Simulation summary

We ran PBE on TaNbN2 (P-6m2, #187) and found that its elastic constant C33 is 787.0 GPa, its elastic constant C44 is 224.8 GPa, its Poisson's ratio (Hill average) is 0.216, its longitudinal speed of sound in a polycrystal is 7.430 km/s, its transverse speed of sound in a polycrystal is 4.473 km/s and its elastic Debye temperature is 663.4 K.
When ZrO2 (P42/nmc) is calculated with PBEsol, the elastic constant C33 is 311.6 GPa and the elastic constant C44 is 34.25 GPa.
We ran GFN1-xTB (tight binding) on ZrSSe (P-3m1, #164) (remark: doubtful: it relaxed to a cell whose proportions differ from the given one's by over 8%) and found that its elastic constant C33 is 55.79 GPa, its elastic constant C44 is 8.13 GPa and its Poisson's ratio (Hill average) is 0.327.
We ran PBE on WC-type TaN and found that its elastic constant C33 is 809.8 GPa, its elastic constant C44 is 235.1 GPa, its Poisson's ratio (Hill average) is 0.213, its longitudinal speed of sound in a polycrystal is 6.680 km/s, its transverse speed of sound in a polycrystal is 4.034 km/s and its elastic Debye temperature is 598.5 K.
When KMgAs (P63mc, #186) is calculated with PBEsol, the elastic constant C33 is 37.33 GPa, the elastic constant C44 is 2.51 GPa and the Poisson's ratio (Hill average) is 0.331.
When Ag3SCl (R3, #146) is calculated with PBEsol, the elastic constant C33 is 69.62 GPa, the elastic constant C44 is 13.62 GPa, the Poisson's ratio (Hill average) is 0.391, the longitudinal speed of sound in a polycrystal is 3.510 km/s, the transverse speed of sound in a polycrystal is 1.483 km/s and the elastic Debye temperature is 182.6 K.
We ran PBEsol on LaLuO3 (P-3m1, #164) and found that its elastic constant C33 is 151.9 GPa, its elastic constant C44 is 80.84 GPa, its Poisson's ratio (Hill average) is 0.377, its longitudinal speed of sound in a polycrystal is 4.761 km/s, its transverse speed of sound in a polycrystal is 2.113 km/s and its elastic Debye temperature is 294.5 K.
When GaAlP2 (P3m1, #156) is calculated with LDA, the elastic constant C33 is 191.3 GPa and the elastic constant C44 is 41.20 GPa.
We ran PBE on Cd2ZnTe3 (I-4m2, #119) and found that its elastic constant C33 is 51.26 GPa, its elastic constant C44 is 20.97 GPa, its Poisson's ratio (Hill average) is 0.319, its longitudinal speed of sound in a polycrystal is 3.262 km/s, its transverse speed of sound in a polycrystal is 1.683 km/s and its elastic Debye temperature is 173.3 K.
We ran PBE on ScGaN2 (P3m1, #156) and found that its elastic constant C33 is 197.3 GPa and its elastic constant C44 is 52.60 GPa.
When B4N3P (P-6m2) is calculated with PBE+D3(BJ), the elastic constant C33 is 27.26 GPa and the elastic constant C44 is 3.22 GPa.
When wurtzite BeSe is calculated with r2SCAN, the elastic constant C33 is 184.7 GPa and the elastic constant C44 is 46.66 GPa.
We ran PBEsol on MgHg2S3 (P3m1) and found that its elastic constant C33 is 88.28 GPa, its elastic constant C44 is 14.09 GPa, its Poisson's ratio (Hill average) is 0.373, its longitudinal speed of sound in a polycrystal is 3.700 km/s, its transverse speed of sound in a polycrystal is 1.664 km/s and its elastic Debye temperature is 192.4 K.
When hexagonal GaN (keeping the AlN lattice) is calculated with PBE, the elastic constant C33 is 450.5 GPa, the elastic constant C44 is 90.76 GPa, the Poisson's ratio (Hill average) is 0.323, the longitudinal speed of sound in a polycrystal is 7.822 km/s, the transverse speed of sound in a polycrystal is 4.002 km/s and the elastic Debye temperature is 607.1 K. In the lab, GaN (P63mc) shows a Poisson's ratio of 0.23 (biaxial strain, survey of literature data, x-ray lattice strain). In the lab, unstrained GaN (P63mc) shows a C44 of 105 GPa (single crystal, 300 K), a longitudinal speed of sound of 7.799 km/s (single crystal, average of measured single-crystal elastic constants), a transverse speed of sound of 4.444 km/s (single crystal, average of measured single-crystal elastic constants) and a Debye temperature of 600 K (298 K). In the lab, unstrained GaN (wurtzite, P63mc) shows a C33 of 398 GPa.
We ran PBEsol on TiAlN2 (P3m1, #156) and found that its elastic constant C33 is 311.0 GPa and its elastic constant C44 is 78.35 GPa.
We ran optB88-vdW on HgCd3S3Se (P3m1, #156) and found that its elastic constant C33 is 80.45 GPa, its elastic constant C44 is 11.48 GPa, its Poisson's ratio (Hill average) is 0.376, its longitudinal speed of sound in a polycrystal is 3.586 km/s, its transverse speed of sound in a polycrystal is 1.598 km/s and its elastic Debye temperature is 177.7 K.
When C40 CrSi2 is calculated with PBEsol, the elastic constant C33 is 438.9 GPa, the elastic constant C44 is 160.4 GPa, the Poisson's ratio (Hill average) is 0.186, the longitudinal speed of sound in a polycrystal is 9.168 km/s, the transverse speed of sound in a polycrystal is 5.692 km/s and the elastic Debye temperature is 825.6 K. In experiments on it, the C33 is 385.2 GPa (single crystal), the C44 is 149.1 GPa (single crystal), the Poisson's ratio is 0.18 and the Debye temperature is 793 K (single crystal, from elastic constants, from the single-crystal elastic constants of Nakamura).
When anti-K2NiF4-type Sr4P2O is calculated with PBE, the elastic constant C33 is 97.54 GPa, the elastic constant C44 is 28.37 GPa, the Poisson's ratio (Hill average) is 0.228, the longitudinal speed of sound in a polycrystal is 4.998 km/s, the transverse speed of sound in a polycrystal is 2.967 km/s and the elastic Debye temperature is 327.0 K.
When AlGaN2 (P4/mmm) is calculated with PBEsol, the elastic constant C33 is 398.5 GPa and the elastic constant C44 is 254.4 GPa.
When β-Si3N4 (P63/m) (started as P63/m) is calculated with PBE, the elastic constant C33 is 521.4 GPa and the elastic constant C44 is 100.1 GPa. Experimentally, it has a C33 of 600 GPa (β, whiskers) and a C44 of 108 GPa (single crystal, Brillouin scattering).
When NaSbF4 (R-3m) is calculated with LDA, the elastic constant C33 is 72.54 GPa, the elastic constant C44 is 26.75 GPa, the Poisson's ratio (Hill average) is 0.306, the longitudinal speed of sound in a polycrystal is 4.692 km/s, the transverse speed of sound in a polycrystal is 2.479 km/s and the elastic Debye temperature is 347.6 K.
When SnSi7 (P-4m2, #115) is calculated with r2SCAN, the elastic constant C33 is 150.4 GPa, the elastic constant C44 is 71.26 GPa, the Poisson's ratio (Hill average) is 0.220, the Vickers hardness (empirical estimate) is 9.106 GPa, the longitudinal speed of sound in a polycrystal is 7.463 km/s and the transverse speed of sound in a polycrystal is 4.471 km/s.
When WN2 (P63/mmc, #194) is calculated with r2SCAN, the elastic constant C33 is 1047 GPa, the elastic constant C44 is 239.3 GPa, the Poisson's ratio (Hill average) is 0.242, the longitudinal speed of sound in a polycrystal is 7.579 km/s, the transverse speed of sound in a polycrystal is 4.419 km/s and the elastic Debye temperature is 688.9 K.
We ran LDA on BaNbO2S (P4/mmm, #123) and found that its elastic constant C33 is 253.6 GPa, its elastic constant C44 is 40.08 GPa, its Poisson's ratio (Hill average) is 0.285, its longitudinal speed of sound in a polycrystal is 6.387 km/s, its transverse speed of sound in a polycrystal is 3.499 km/s and its elastic Debye temperature is 457.9 K.